Simulation summary

Compound  Symmetry  Case  Method  Remark  Result  lab value
trigonal ordered Mg0.5Zn0.5O  P3m1  V(Mg)⁰ center, 36 atoms per supercell, pure elements as reference  PBEsol  -  ΔEf 8.50 eV  -
hexagonal InTe  P63/mmc  atomically thin sheet, 1L nanosheet  r2SCAN+D3(BJ)  -  conduction band minimum below the vacuum level 3.72 eV  -
cubic Fe7Co  Im-3m  -  LDA  -  density of states within about 0.4 eV of the Fermi energy 0.950 states/eV per atom; spin polarization P close to the Fermi level 14.84 %; largest local magnetic moment (spin contribution) 2.371 μ_B  -
Mo3WTe8  -  sheet  PBEsol  -  VBM depth below vacuum 4.88 eV  -
orthorhombic Sb2SSeI2  Pmn21  V(I)⁰ center (site 1 of 2), 24-atom supercell  PBE+D3  doubtful  net μ_spin per cell 0.333 μ_B; largest local magnetic moment (spin contribution) 0.089 μ_B  -
ScIn3  -  slab model of the (111) surface, t ≈ 13 Å, outermost In atoms replaced with Al  PBE  -  density of states within about 0.2 eV of the Fermi energy 0.509 states/eV per atom  -
trigonal Ge2Sn (11-20) surface  P-3m1  4.3 Å film with H-terminated surfaces  r²SCAN  -  VBM depth below vacuum 5.11 eV  -
trigonal NbFeB  P31m  V(B)⁰ center (6-fold site), 27-atom supercell  PBEsol  -  density of states within about 0.4 eV of the Fermi energy 0.530 states/eV per atom; spin polarization P close to the Fermi level 6.76 %; largest local magnetic moment (spin contribution) 0.315 μ_B  -
tetragonal TaSiC2  P-4m2  -  LAK  -  density of states within about 0.4 eV of the Fermi energy 0.500 states/eV per atom  -
trigonal HfTi2N3 (10-10) surface  P-3m1  d_slab = 5.3 Å  PBEsol  -  average nearest-neighbor distance 1.946 Å; distance between the top and bottom atomic planes of the slab 4.144 Å; minimum distance between any two atoms 1.906 Å  -
rhombohedral InBP2  R3m  -  MACE-MPA-0 (machine-learned potential)  -  volume per atom 18.3 Å³ per atom  -
CuPt-type In0.5Ga0.5As (11-20) surface  -  d_slab = 8.3 Å  r2SCAN+D4  -  conduction band minimum below the vacuum level 3.83 eV  -
cubic CoAuCuIn (1 1 0) surface  F-43m  d_slab = 6.4 Å  LDA  doubtful  spin polarization P close to the Fermi level -49.21 %; largest local magnetic moment (spin contribution) 0.974 μ_B  -
Cs2AgInCl6 double perovskite  -  -  PBE+D3(BJ)  -  volume per atom 29.0 Å³ per atom  volume 28.68 Å³/atom (213 K, diffraction)
TiSn2SiO8  C2/m  -  PBE  -  volume per atom 10.9 Å³ per atom  -
4H-Au (0001) surface  P63/mmc  d_slab = 12.0 Å  PBE  -  density of states within about 0.2 eV of the Fermi energy 0.303 states/eV per atom  -
tetragonal Li4AgCl5 (1 0 0) surface  I4/mmm  d_slab = 5.6 Å  PBE  -  average nearest-neighbor distance 2.532 Å; distance between the top and bottom atomic planes of the slab 3.924 Å; minimum distance between any two atoms 2.432 Å  -
ZrCuSiAs  P4/nmm  (100) surface, 7.3 Å film  PBEsol  -  average nearest-neighbor distance 2.484 Å; distance between the top and bottom atomic planes of the slab 5.966 Å; minimum distance between any two atoms 2.377 Å  -
rhombohedral Ga5AlAs6  R3  V(Al)⁰ center, 48-atom supercell  HSE06+D3(BJ)  -  theoretical largest energy gap near the Fermi level 0.704 eV; theoretical electronic gap between occupied and empty levels 0.000 eV; largest local magnetic moment (spin contribution) 0.088 μ_B  -
hexagonal AgMg3  P63/mmc  -  SevenNet-l3i5 (machine-learned potential)  -  volume per atom 20.4 Å³ per atom  -
monoclinic AuGa8Sb  C2  -  revPBE  -  density of states within about 0.4 eV of the Fermi energy 0.398 states/eV per atom  -
monoclinic ordered AlP0.4As0.6 (0 1 0) surface  Cm  d_slab = 5.9 Å  revPBE+D3(BJ)  -  theoretical electronic band gap 0.35 eV  -
ScAlIn2O6  R3  -  PBEsol  -  volume per atom 11.3 Å³ per atom  -
Si-III (0 0 1) surface  -  6.7 Å film with H-terminated surfaces  PBE  -  VBM depth below vacuum 4.39 eV  -
alpha-MoB2 (11-20) surface  -  d_slab = 4.5 Å  LDA  doubtful: it includes the strain energy of another functional's geometry  specific surface energy 2.87 J/m2  -
orthorhombic tridymite (SiO2)  C2221  (110) surface, 4.4 Å film  HSE06@PBE  -  conduction band minimum below the vacuum level 2.50 eV  SiO2 (amorphous): electron affinity 0.9 eV (298 K)
monoclinic NbW (0 0 1) surface  P21/m  d_slab = 21.2 Å  PBEsol  doubtful: it includes the strain energy of another functional's geometry  specific surface energy 3.00 J/m2  -
LaRu2Si2  I4/mmm  Ga substituting for Si, 1 in 10  r²SCAN  -  unit cell dimension a 4.250 Å; c-axis lattice parameter 9.958 Å; mean dopant–neighbour distance over the 4 closest atoms 2.486 Å; volume change per atom 0.735 %  -
rhombohedral Cr2S3  R-3  B(i)⁰ center, 30-atom supercell  PBE0  doubtful  net μ_spin per cell 1 μ_B  -
ZrNi4As2  P42/mnm  (001) surface, 9.3 Å film  SevenNet-0 (machine-learned potential)  -  specific surface energy 1.32 J/m2  -
rhombohedral Rh3Pb2Se2  R-3m  Mn(Pb) center (6-fold site), substituted fraction x = 1/8  MACE-MPA-0 (machine-learned potential)  -  substitutional energy 0.76 eV  -
SrIrO3  Cmcm  -  PBEsol  doubtful: it includes the strain energy of another functional's geometry  formation energy from the elements -1.74 eV/atom  -